Calculated properties

According to hybrid DFT (HSE06), the (100) surface of tetragonal In4GaNAs4 (I-4) (18.2 Å thick layer) has a calculated band gap of 1.1 eV.
According to hybrid DFT (HSE06), the (100) surface of orthorhombic Zr3TaN2 (Cmcm) (11.4 Å thick layer) has a calculated band gap of 0.0 eV.
At the DFT (PBEsol) level, the (100) surface of monoclinic Sr2ZnPAs (P2_1/m) (7.0 Å thick layer) shows a calculated band gap of 0.4 eV.
According to MS1, tetragonal ZrNb4VIr2 (P-4m2) has a calculated band gap of 0.0 eV.
At the BEEF-vdW level, monoclinic Bi5Sb7 (Cm) shows a calculated band gap of 0.0 eV.
According to DFT (PBEsol), the (010) surface of monoclinic Ag2SiTe3 (P2_1/c) (10.9 Å thick layer) has a calculated band gap of 0.8 eV.
According to BLYP, monoclinic Sr6Te3S2Se (C2) has a calculated band gap of 1.9 eV.
According to DFT (r2SCAN), rhombohedral PtNi2Cu3 (R-3m) has a calculated band gap of 0.0 eV.
At the r2SCAN+D4+SOC level, rhombohedral Ba2BiI (R-3m) shows a calculated band gap of 0.8 eV.
At the HSE12 level, the (10-10) surface of MgAg3Zn3 (P63/m) (13.0 Å film) shows a calculated band gap of 0.0 eV.
According to hybrid DFT (HSE06), the (010) surface of Hf3Ti2TaN6 (C2/m) (4.7 Å film) has a calculated band gap of 0.0 eV.
According to DFT (PBEsol), the (10-10) surface of hexagonal Mg3Y3Ir2Au (P-62m) (6.4 Å thick layer) has a calculated band gap of 0.0 eV.
At the hybrid DFT (HSE06) level, the (010) surface of monoclinic Cs4IrO4 (C2/m) (10.0 Å thick layer) (remark: doubtful) shows a calculated band gap of 1.8 eV.
At the hybrid DFT (HSE06) level, hexagonal Zr3Pt2NiAl3 (P-62m) shows a calculated band gap of 0.0 eV.
At the hybrid DFT (HSE06) level, the (110) surface of tetragonal SrPdTe (I4_1md) (18.8 Å thick layer) shows a calculated band gap of 0.9 eV.
According to HSE12, Mg2NiGa3 (Cmcm) has a calculated band gap of 0.0 eV.
According to hybrid DFT (HSE06), the (101) surface of rutile SnO2 (P4_2/mnm) (5.3 Å thick layer) has a calculated band gap of 2.4 eV. Experiment gives bulk SnO2 (P42/mnm) a band gap of 3.6 eV (0 K).
At the DFT (PBEsol) level, BaSrNb4O12 (P2/m) shows a calculated band gap of 2.6 eV. In experiments on Sr0.5Ba0.5Nb2O6 (tetragonal tungsten bronze, P4bm), the band gap is 3.26 eV (ceramic, spectroscopic ellipsometry).
According to hybrid DFT (HSE06), the (100) surface of tetragonal Cd4AsSe2I (I-42m) (15.6 Å thick layer) has a calculated band gap of 1.6 eV.
According to HSE12s, NiZn2Al6 (P-62m) has a calculated band gap of 0.0 eV.
According to DFT (r2SCAN), orthorhombic Mg2In6Ga (Immm) has a calculated band gap of 0.0 eV.
According to N12-SX, the (001) surface of α-cristobalite SiO2 (P41212) (7.0 Å film) has a calculated band gap of 5.5 eV. As measured, bulk SiO2 (phase not stated) has a band gap of 8.6 eV.
At the HSE12s level, rhombohedral PtPd2Au (R-3m) shows a calculated band gap of 0.0 eV.
According to hybrid DFT (HSE06), the (11-20) surface of trigonal RbFeO6I (P312) (10.1 Å thick layer) has a calculated band gap of 1.9 eV.